DFT results

Within GGA-PBE, MgGeN2 (#160) (remark: without LO-TO splitting) is found to have a highest phonon wavenumber at q = 0 (without LO–TO splitting) of 794 cm^-1. Within DFT-LDA, pyrite-type PtSb2 (#205) (remark: without LO-TO splitting) is found to have a highest phonon wavenumber at q = 0 (without LO–TO splitting) of 197 cm^-1. When it is measured, the highest zone-centre phonon is 202 cm⁻¹ (single crystal, 295 K, far-infrared reflectivity). Within GGA-PBE, ordered Mg0.5Zn0.5O (#166) (uniaxial [1-100] strain of -2%) (remark: without LO-TO splitting) is found to have a highest phonon wavenumber at q = 0 (without LO–TO splitting) of 536 cm^-1. spinel CdAl2O4 (Fd-3m) was studied in MACE-MPA-0 (machine-learned potential) (remark: without LO-TO splitting), where its highest phonon wavenumber at q = 0 (without LO–TO splitting) equals 744 cm^-1. Within PET-OMat-S (machine-learned potential), TaIr2NiSi4 (#6) (remark: without LO-TO splitting) is found to have a highest phonon wavenumber at q = 0 (without LO–TO splitting) of 430 cm^-1. CuAu-type CuInS2 (uniaxial [100] strain of +1%) was studied in GGA-PBE (remark: without LO-TO splitting), where its highest phonon wavenumber at q = 0 (without LO–TO splitting) equals 287 cm^-1. Experiment gives unstrained CuInS2 (I-42d) a highest zone-centre phonon of 328 cm⁻¹ (infrared spectroscopy). Y2ScAlO6 (#187) (+1% (0001) biaxial strain, out-of-plane dimension fixed) was studied in GGA-PBEsol (remark: without LO-TO splitting), where its highest phonon wavenumber at q = 0 (without LO–TO splitting) equals 815 cm^-1. KAl2Ga (#216) was studied in PET-MAD-S 1.6 (machine-learned potential) (remark: without LO-TO splitting), where its highest phonon wavenumber at q = 0 (without LO–TO splitting) equals 233 cm^-1. ordered Mg0.5Cd0.5S (#160) (under biaxial strain of -1% in the (0001) plane) was studied in PET-OMat-S (machine-learned potential) (remark: without LO-TO splitting), where its highest phonon wavenumber at q = 0 (without LO–TO splitting) equals 325 cm^-1. Within DFT-LDA, ordered Sn0.25Si0.75 (#42) (applied [100]–[001] shear of +5.4%) (remark: without LO-TO splitting) is found to have a highest phonon wavenumber at q = 0 (without LO–TO splitting) of 483 cm^-1. Within GGA-PBE, Zn2CdO3 (#36) (under biaxial strain of +3% in the (001) plane) (remark: without LO-TO splitting) is found to have a highest phonon wavenumber at q = 0 (without LO–TO splitting) of 475 cm^-1. In2GaAlO4 (#164) was studied in GGA-PBEsol (remark: without LO-TO splitting), where its highest phonon wavenumber at q = 0 (without LO–TO splitting) equals 702 cm^-1. Within WC, YHg (#221) (remark: without LO-TO splitting) is found to have a highest phonon wavenumber at q = 0 (without LO–TO splitting) of 103 cm^-1. Au2MnSn (#225) was studied in SevenNet-0 (machine-learned potential) (remark: without LO-TO splitting), where its highest phonon wavenumber at q = 0 (without LO–TO splitting) equals 103 cm^-1. Within GGA-PBEsol, Mg2Pd3O8 (#186) (in the unit cell of Mg2Ni3O8) (remark: without LO-TO splitting) is found to have a highest phonon wavenumber at q = 0 (without LO–TO splitting) of 790 cm^-1. Within PET-OMat-S (machine-learned potential), Mn3Fe3Si2 (P-6m2) (remark: without LO-TO splitting) is found to have a highest phonon wavenumber at q = 0 (without LO–TO splitting) of 370 cm^-1.